| Formula | Symmetry | Case | expt. | Method | Remark | Result |
|---|---|---|---|---|---|---|
| Mo1 Si6 W2 | C222 | sheared by +1.5% between the [001] and [010] axes | - | DFT (PBEsol) | - | average nearest-neighbour interatomic distance 2.552 angstrom; minimum distance from Si to its nearest neighbors 2.545 angstrom; longest Si bond length in the first coordination shell 2.672 angstrom |
| CaCu5-type lanthanum pentanickel | P6/mmm | +0.5% (0001) biaxial strain | unstrained LaNi5 (P6/mmm): volume 14.42 Å³/atom (diffraction) | DFT (PBEsol) | - | V/N 13.7 Å³/atom |
| iron sesquioxide (Fe2O3) | R-3c | +3% (0001) biaxial strain | unstrained Fe2O3 (γ, Fd-3m): saturation moment per atom 0.48 μB (per Fe8/3O4 formula unit) | DFT (PBEsol) | - | magnetic moment 0.40 μB per atom |
| Co2 F6 Li1 | P42nm | - | - | PBE+U | - | max. atomic spin moment ms 3.250 μB |
| Ti2WMoSi4 | Pmm2 | -1.5% biaxial strain in the (001) plane | - | DFT (PBEsol) | - | V/N 14.2 Å³/atom |
| C6 Si5 Zr1 | P3m1 | - | - | GFN1-xTB (tight binding) | - | V/N 12.2 Å³/atom |
| Al2 As7 B3 Ga2 | I-4m2 | under uniaxial strain of +2.4% in the [100] direction, other dimensions fixed | - | DFT (PBEsol) | - | electron band mass 0.29 m_0 |
| Bi1 Sb1 Te3 | Cm | - | - | PBE+D3(BJ) | - | V/N 31.7 Å³/atom |
| InS | C2/m | - | InS (Pnnm): smallest direct gap 2.44 eV (single crystal, 300 K, optical measurements) | GW (G₀W₀@PBE) | - | calculated minimum direct band gap 2.028 eV |
| Ge1 Si1 | P3m1 | - | - | DFT (r2SCAN) | doubtful: it includes the strain energy of another functional's geometry | heat of formation 0.02 eV/atom |
| Co1 Fe1 Ni1 | Imm2 | uniaxial [010] strain of -0.5% | - | PET-OMat-S (machine-learned potential) | - | V/N 11.1 Å³/atom |
| Bi1 In2 La1 O6 | R32 | - | - | MACE-MPA-0 (machine-learned potential) | without LO-TO splitting | highest phonon wavenumber at q = 0 (without LO–TO splitting) 588 cm-1 |
| tungsten trisulphide (WS3) | Pm-3m | -2.4% (111) biaxial strain | - | rev-vdW-DF2 | - | calculated band gap 0.00 eV |
| Hf3 N7 Zr4 | C2/m | +2% (001) biaxial strain | - | DFT (r2SCAN) | - | unit cell dimension a 14.33 angstrom; b-axis length 3.281 angstrom; lattice constant c 7.824 angstrom; ρ_calc 9.766 g cm⁻³; average nearest-neighbour interatomic distance 2.265 angstrom; minimum distance from Hf to its nearest neighbors 2.233 angstrom |
| Al3 In1 N4 | P3m1 | +2% (0001) biaxial strain | - | DFT (PBEsol) | - | calculated minimum direct band gap 1.270 eV |
| As1 Ga6 P5 | P-4m2 | - | - | DFT (PBEsol) | - | V/N 20.5 Å³/atom |